crystal & space group & system & method & result & lab value \\
\hline
vacancy-ordered double perovskite Cs$_2$SnCl$_6$ & - & - & PW91 & theoretical band gap 2.6 eV & optical gap 4.89 eV (powder, diffuse reflectance) \\
chromium manganese arsenide CrMnAs$_2$ & Pmc2$_1$ & (010) facet, 18.2 Å slab & SevenNet-l3i5 (machine-learned potential) & γ$_{surf}$ 1.6 J/m2 & - \\
ordered Sc$_{0.5}$Ga$_{0.5}$N(10$\bar{1}$0) surface & R$\bar{3}$m & 5.4 Å slab & HSE06 hybrid DFT & theoretical band gap 1.8 eV & - \\
monoclinic HfO2 & P21/c & - & MACE-MPA-0 (machine-learned potential) & average volume per atom 12 Å^3/atom & volume 11.53 Å³/atom (diffraction) \\
Co3Pd2 & - & (001) film, about 8 Å thick ({210} on the underlying cubic axes) & WC & magnetic moment per atom 1.2 μB per atom & - \\
magnesium zinc selenide MgZn$_2$Se$_3$ & P3m1 & neutral Mg self-interstitial (Mg$_\text{i}$), periodic cell with 24 atoms & r2SCAN meta-GGA & largest atomic shift in the host crystal 2.586 angstrom & - \\
Mg2SnSiN4 & I-4 & neutral Mg vacancy (site 2 of 2), 40-atom cell & DFT (PBEsol) & theoretical largest spacing between adjacent energy levels near the Fermi level 1.471 eV; theoretical electronic gap between occupied and empty levels 0.000 eV & - \\
lithium copper zirconium antimonide LiCuZr$_4$Sb$_6$ & I$\bar{4}$2m & - & DFT (PBEsol) & average volume per atom 22 Å^3/atom & - \\